Computed values

KPb2 [Fd-3m] was studied in DFT (r2SCAN), where its volume per atom equals 35.7 Å3/atom. In the lab, KPb2 (P63/mmc) shows a volume of 34.44 Å³/atom (diffraction).
Within DFT (PBE), HfTiS4 [P21212] is found to have a D_calc of 4.705 g/cm^3, a mean nearest-neighbor separation of 2.394 Å, a cell parameter a of 5.630 Å, a unit-cell parameter b of 6.203 Å, a c of 7.166 Å and a mean Hf–neighbor distance (6 nearest neighbors) of 2.538 Å.
Within DFT (PBEsol), NiPdSi2(100) [No. 31] (5.1 Å thin film) is found to have a mean nearest-neighbor separation of 2.277 Å, a slab thickness d between the centres of the outermost atoms of 3.401 Å and a shortest nearest-neighbor distance of 2.221 Å.
Bi2O3(0001) [No. 167] (6.9 Å thin film) was studied in DFT (PBEsol), where its theoretical E_g (direct) equals 2.092 eV. Experimentally, bulk Bi2O3 (β, tetragonal, P-421c) has a band gap of 2.58 eV.
Ta substituting for Nb in WC-type NbN [P-6m2] (5.56% Ta) was studied in DFT (r2SCAN), where its cell parameter a equals 2.952 Å, its c equals 2.877 Å, its average distance from the dopant site to its 6 nearest neighbors equals 2.218 Å and its volume change per atom equals -0.035 %.
I substituting for S in Li2Mg3As2S [P4/mmm] (1 in 4) was studied in DFT (PBE), where its N(E) within ~0.4 eV of E_F equals 0.161 states/eV per atom.
Within DFT (PBEsol), GeSc2Te4(100) [No. 119] (5.9 Å thin film) is found to have a VBM depth below vacuum of 5.07 eV.
Within DFT (PBE), FeNi(001) [No. 10] (6.2 Å thin film) is found to have a mean nearest-neighbor separation of 2.482 Å, a slab thickness d between the centres of the outermost atoms of 4.034 Å and a shortest nearest-neighbor distance of 2.481 Å.
A neutral gallium-site vacancy (site 2 of 7) in Ga7InSe8 [No. 1] (32-atom supercell) was studied in PBE+D4 (remark: doubtful), where its total magnetic moment per cell equals 0.186 μB and its maximum local spin moment equals 0.029 μB.
Substitutional indium on the germanium site in Ti2SiGe [No. 47] (1-in-8 replacement) was studied in DFT (PBE) (remark: doubtful: it includes the strain energy of another functional's geometry), where its substitutional energy equals 1.20 eV.
A neutral oxygen-site vacancy (site 5 of 6) in α-Bi2SeO5 [No. 39] (32-atom supercell) was studied in PBEsol+D3, where its theoretical largest E_g near the Fermi energy equals 1.643 eV and its theoretical energy of the lowest unoccupied state relative to the highest occupied state equals 1.643 eV.
A nanosheet of MoSeTe [No. 164] (layer count 2) was studied in PBE+D3(BJ), where its electron affinity (EA) equals 3.51 eV.
Substitutional antimony on the sulfur site (site 6 of 8) in VMoW2S8 [No. 156] (12.5% Sb doping) was studied in r2SCAN+rVV10, where its N(E) within ~0.4 eV of E_F equals 0.217 states/eV per atom, its spin polarization near E_F equals -21.63 %, its total magnetic moment per cell equals 0.921 μB and its maximum local spin moment equals 0.945 μB.
Within DFT (PBEsol), substitutional zirconium on the hafnium site (10-fold site) in a sheet of Hf2Te3S3 (8.33% Zr-doped, at an in-plane biaxial strain of +1%) (remark: doubtful) is found to have a vacuum work function of 4.91 eV.
Bi3SbSn4O14 [No. 166] was studied in SevenNet-0 (machine-learned potential), where its modulus of rigidity (Hill average) equals 65.70 GPa, its modulus of elasticity (Hill average) equals 172.6 GPa, its highest Γ-point phonon frequency of the simulation cell equals 653.1 cm⁻¹, its VRH Poisson's ratio equals 0.313, its polycrystalline P-wave velocity equals 5.551 km/s and its speed of sound (shear waves, polycrystal) equals 2.895 km/s.
A (110)-cut slab of Na2Te (approximately 8 Å thick, with Li on the outermost Na sites) was studied in PBE+D3(BJ), where its electron affinity (EA) equals 2.94 eV.
Within PET-OMAD-S (machine-learned potential), Ru2ZrHfSb2(11-20) [No. 160] (8.8 Å thin film) is found to have a γ_surf of 1.47 J m⁻².
Within PBE+U, TiZr3Sr4O12 [No. 229] is found to have a theoretical VBM–CBM gap of 2.81 eV.
A neutral O vacancy (site 2 of 3) in SnGe3O8 [Cmmm] (24-atom cell, from the pure elements) was studied in DFT (PBEsol), where its energy of formation equals 4.18 eV.
A (001)-cut slab of Al2Cu3 (parent-cubic {210} orientation, thickness of about 8 Å, with replacement of the outermost aluminum by zinc) was studied in DFT (PBEsol), where its vacuum work function equals 4.28 eV.
CdSc2O4 [R3m] was studied in DFT (PBEsol), where its theoretical largest E_g near the Fermi energy equals 2.951 eV and its theoretical energy of the lowest unoccupied state relative to the highest occupied state equals 2.951 eV.
Within DFT (PBEsol), HgCd2S2Te(11-20) [No. 156] (6.4 Å thin film) is found to have a γ_surf of 0.28 J m⁻².
ScSbSeTe2 [No. 160] (biaxially strained by -1% in the ordered crystal's own (0001) plane) was studied in DFT (PBE) (remark: doubtful), where its N(E) within ~0.4 eV of E_F equals 0.058 states/eV per atom.
Ga2InSb3 [No. 156] was studied in DFT (PBEsol) (remark: doubtful), where its modulus of rigidity (Hill average) equals 23.00 GPa, its modulus of elasticity (Hill average) equals 59.48 GPa, its C11 equals 78.36 GPa, its C12 equals 36.30 GPa, its C13 equals 27.03 GPa and its C33 equals 93.84 GPa.